DFT results

formula; symmetry; system; functional; calculated band gap [eV]; expt.
Ta2Nb4C3; P-3m1, #164; ε_[1-100] = +0.75%, uniaxial; rev-vdW-DF2; 0.00; -
indium(III) nitride; P-6m2, #187; -; HSE06; 0.00; InN (wurtzite, P63mc): band gap 0.7 eV (298 K, approximate)
Pb3Sn2Se2Te3; I4mm; at 6 GPa; r2SCAN; 0.00; -
Tl2SnCl6; Fm-3m; +0.8% biaxial strain in the (110) plane; HSE06@PBE; 3.73; -
3C-SiC; F-43m; -; mBJ; 2.34; band gap 2.39 eV (3C)
As4SeO; Pc, #7; at 2 GPa; rev-vdW-DF2; 0.00; -
MgZnO2; P-4m2, #115; ε_biax = -1% in the (001) plane; LDA; 2.02; Mg0.5Zn0.5O (alloy): band gap 4.5 eV (film)
cubic SrTiO3; Pm-3m; -2.4% biaxial strain in the (110) plane; HSEsol; 3.10; unstrained SrTiO3 (Pm-3m): band gap 3.2 eV (powder, photoelectrochemical photocurrent spectrum)
C; Ia-3; -1.2% biaxial strain in the (110) plane; PBE0@PBE; 4.21; unstrained C (diamond): band gap 5.5 eV (indirect, CVD diamond, EELS)
Sn4PtSe10; P-3m1, #164; -; r2SCAN; 0.00; -
CsKH2F4; I422; +2.4% biaxial strain in the (001) plane; HSE06@PBE; 8.65; -
cubic lanthanum aluminum oxide; Pm-3m, #221; at 12 GPa; HSE06; 5.06; LaAlO3 (perovskite) at ambient pressure: band gap 5.6 eV (d-state bandgap)